crystal  space group  system  theory  remark  computed electronic band gap [eV]  expt.
tetragonal YNbO<sub>4</sub>  -  P = 8 GPa  GLLB-SC  -  6.49  YNbO4 (monoclinic fergusonite, C2/c) at ambient pressure: band gap = 4.55 eV (powder, UV-vis diffuse reflectance)
hexagonal RuGa<sub>2</sub>Al<sub>6</sub>  P-62m, #189  -  PBEsol+DMFT  -  0.00  -
tetragonal CoNi<sub>2</sub>Ge  P4/mmm, #123  -  DFT (LDA)  -  0.00  -
cubic ScHfIrCo  F-43m, #216  +2% (110) biaxial strain  MS-PBEl  -  0.00  -
Bi2WO6  Aea2  +2% biaxial strain in the (100) plane, other dimensions held  DD-RSH-CAM  -  4.44  -
rhombohedral Nb<sub>3</sub>Mo<sub>3</sub>GaGe  R3, #146  in the Nb<sub>3</sub>Mo<sub>3</sub>SnGe lattice  DFT (PBEsol)  -  0.00  -
CTe2  Pnma  -  B3LYP  -  1.96  -
trigonal Ni<sub>2</sub>Ag<sub>2</sub>In<sub>5</sub>Bi  P3m1, #156  biaxially strained by +3% in the (0001) plane, cell otherwise fixed  hybrid DFT (HSE06)  -  0.00  -
tetragonal CSe<sub>2</sub>  P4<sub>2</sub>/mnm, #136  0.5 GPa, relaxed from the P41212 structure  HSE06+D3  -  2.81  -
rhombohedral ordered GaAs<sub>0.375</sub>Sb<sub>0.625</sub>  R3m, #160  -  DFT (PBEsol)  -  0.00  -
cubic Mn<sub>2</sub>CoZn  F-43m, #216  -  DFT (LDA)  not the ground state; doubtful  0.00  -
monoclinic C<sub>4</sub>H<sub>9</sub>As<sub>7</sub>  P2<sub>1</sub>/m, #11  -  HSE06+D3(BJ)  doubtful  0.38  -
tetragonal ZrPd<sub>5</sub>Ag<sub>2</sub>  I4/mmm, #139  -  MGGAC  -  0.00  -
tetragonal Co<sub>2</sub>PdFe<sub>4</sub>  I4mm, #107  +0.8% (110) biaxial strain  DFT (PBEsol)  -  0.00  -
orthorhombic Zr<sub>2</sub>BC  Cmcm, #63  -  DFT (r2SCAN)  -  0.00  -
ilmenite-type LiNbO3  R-3  -  rev-vdW-DF2  -  4.00  LiNbO3 (R3c): band gap = 4.0 eV (approximate)
C4Te6  P21/c  at 4 GPa  rVV10  doubtful: the gap is so narrow that the bands may be crossed or inverted  0.02  -
Pt6FeCr  P4/mmm  +0.8% isotropic strain within the (110) plane  PBEsol+DMFT  -  0.00  -
dolomite CaMgC<sub>2</sub>O<sub>6</sub>  R-3, #148  uniaxial [11-20] strain of +0.8%  DD-r²SCANH  -  9.76  -
monoclinic HfTiS<sub>3</sub>Se  Cm, #8  +3.6% [001]/[010] shear strain  r²SCANh  -  0.87  -
trigonal NiRuF<sub>6</sub>  P312, #149  -  hybrid DFT (HSE06)  -  0.00  -
hexagonal Mn<sub>3</sub>ZnC<sub>2</sub>  P6<sub>3</sub>/mmc, #194  FM ordering  DFT (PBEsol)  -  0.00  -
monoclinic La<sub>4</sub>CoPdSn<sub>8</sub>  Cm, #8  -  vdW-DF-cx  -  0.00  -
monoclinic FrAuCu<sub>2</sub>S<sub>2</sub>  C2/m, #12  -  BEEF-vdW  -  1.92  -
tetragonal BaIrRhP<sub>2</sub>  I-4m2, #119  -  PBEsol+DMFT  -  0.00  -
tetragonal ordered BeS<sub>0.5</sub>Se<sub>0.5</sub>  I-42d, #122  -3% (100) biaxial strain  hybrid DFT (HSE06)  -  3.36  -
BaSnF6  Fm-3m  -1.6% isotropic strain within the (111) plane  GW (G0W0 from r²SCAN)  -  10.46  -
tetragonal RePd<sub>5</sub>Pb  P4/mmm, #123  -  DFT (r2SCAN)  -  0.00  -
LaFe3O4  Pm-3n  on the lattice of LaAg3O4  PBEsol+DMFT  -  0.00  -
hexagonal Zr<sub>2</sub>Te  P6<sub>3</sub>/mmc, #194  -  HSE03  -  0.00  -
triclinic CuScBrI<sub>3</sub>  P1, #1  -  rVV10  -  2.22  -
trigonal Pb<sub>3</sub>SSe<sub>2</sub>  P-3m1, #164  +1.5% (0001) biaxial strain  WC  -  0.17  -